At the r2SCAN level, Cd2HgZnS4 [Pm] shows a cell length a of 6.678 Å, a unit cell dimension b of 4.058 Å and a c of 7.072 Å.

According to LDA, As at the Si position (AsSi) (next to 6 Si) in ordered Ge0.125Si0.875 [R-3m] (1 out of 28) has a DOS near EF (about ±0.4 eV) of 0.448 states/eV per atom.

According to HSE06, the (001) gamma-CsI3Pb surface [Pnma] (d_slab = 8.8 Å) has an electron affinity of 2.83 eV.

According to PBEsol, a neutral Pt vacancy (next to 2 Ag and 10 Pt) in Pt13Ag3 [P-6m2] (48-atom cell) has a DOS near EF (about ±0.4 eV) of 1.093 states/eV per atom.

At the r²SCAN+D3(BJ) level, Ta at the Bi position (TaBi) (site 1 of 3) in nevskite (BiSe) (1 out of 18) (remark: doubtful: the moment doesn't fit the electron count, so bands are partly filled on this k-mesh) shows a cell spin magnetic moment of 1.799 Bohr magnetons and a largest local spin magnetic moment μ_spin of 0.912 Bohr magnetons.

At the MACE-MPA-0 (machine-learned potential) level, S4SeSn4 [I4/m] shows an elastic tensor component C44 of 11.85 GPa, a maximum zone-centre vibrational frequency of the computational cell of 179.1 cm-1, a ΔH_mix relative to Sn4S5 (I4/m) and Sn4Se5 (I4/m) of -1.572 meV/atom, a νH of 0.344, a longitudinal wave velocity of the polycrystalline aggregate of 3.785 km s⁻¹ and an isotropic aggregate VS of 1.847 km s⁻¹.

At the r2SCAN level, the (110) GePdY2 surface [P2_1/m] (d_slab = 10.0 Å) shows an average nearest-neighbor distance of 2.782 Å, a slab thickness d between the centres of the outermost atoms of 9.409 Å and a minimum atomic pair distance r_min of 2.548 Å.

At the r2SCAN level, Ge5Pb3Sc4 [Cm] shows a calculated electronic band gap of 0.00 eV.

According to HSE06, the (311) Ta surface [Im-3m] (d_slab = 5.4 Å) (remark: doubtful: it includes the strain energy of another functional's geometry) has a γ_surf of 3.04 J/m². Experimentally, Ta (bcc, Im-3m) has a mean surface energy of 2.9 J/m² (value for 0 K).

According to r2SCAN, Pb8Se3Te5 [P2/m] has a mh* (harmonic average over directions) of 0.125 m_e and an optical transition energy (median) of 2.456 eV.

At the HSE06 level, the (10-10) CaInPt2 surface [P6_3/mmc] (d_slab = 3.9 Å) (remark: doubtful: it includes the strain energy of another functional's geometry) shows a γ_surf of 1.28 J/m².

According to PBEsol, the (010) AuCaGaIn surface [Cmc2_1] (d_slab = 5.3 Å) has a work function φ of 3.29 eV.

At the HSE06+D3(BJ) level, H at the O position (HO) (3-fold site) in orthorhombic CuGeO3 [Pmma] (1 out of 18) (remark: not the ground state) shows a calculated width of the largest electronic gap close to EF of 1.582 eV, a calculated occupied-unoccupied gap of 0.905 eV, a cell spin magnetic moment of 5 Bohr magnetons and a largest local spin magnetic moment μ_spin of 0.778 Bohr magnetons. When undoped CuGeO3 (orthorhombic chain germanate, Pmma) is measured, the band gap is 3.5 eV (optical absorption).

At the SevenNet-0 (machine-learned potential) level, the (001) AsIrSb surface [P2_1/c] (d_slab = 8.8 Å) shows a γ_surf of 0.86 J/m².

According to HSE06, P at the N position (PN) (next to 1 Al, 2 Ga and 1 In) in ordered In0.125Ga0.625Al0.25N [C222] (1 out of 16) has a calculated width of the largest electronic gap close to EF of 2.258 eV and a calculated occupied-unoccupied gap of 2.258 eV.

At the WC level, the (010) surface of Cs2TlAs [P21/m] (7.5 Å film) shows an ionization potential of 2.35 eV.

At the r2SCAN level, the (11-20) NZr3 surface [R-3c] (d_slab = 14.0 Å) shows an average nearest-neighbor distance of 2.233 Å, a slab thickness d between the centres of the outermost atoms of 12.86 Å and a minimum atomic pair distance r_min of 2.141 Å.

According to PBEsol, the (100) CaCoGe2Mn surface [I-4m2] (d_slab = 7.9 Å) has a γ_surf of 1.57 J/m².

At the HSE06 level, Na at the Ti position (NaTi) in orthorhombic perovskite BaO3Ti (1 out of 8) shows a cell spin magnetic moment of 3 Bohr magnetons.

At the PBEsol+D3(BJ) level, a (11-20) slab of BiLiSn3Te5 (~9 Å thick, indexed on the ordered crystal's axes) shows a calculated electronic band gap of 0.52 eV.

According to PBEsol, the (110) BiMg8 surface [I4/mmm] (d_slab = 13.7 Å) has a DOS near EF (about ±0.2 eV) of 0.511 states/eV per atom.

According to PBEsol+D3(BJ), Ag at the Au position (AgAu) in As2AuGe [I-42d] (1 out of 8) has a DOS near EF (about ±0.4 eV) of 0.417 states/eV per atom.

According to r²SCAN+rVV10, Ni at the Zn position (NiZn) in CoPtZn2 [P4/mmm] (1 out of 16) has a DOS near EF (about ±0.4 eV) of 0.332 states/eV per atom, a spin polarization around the Fermi energy of -26.37 %, a cell spin magnetic moment of 13.06 Bohr magnetons and a largest local spin magnetic moment μ_spin of 1.743 Bohr magnetons.

According to r2SCAN, Mo4Ni3 [P6/mmm] has a formation enthalpy of 0.05 eV/atom.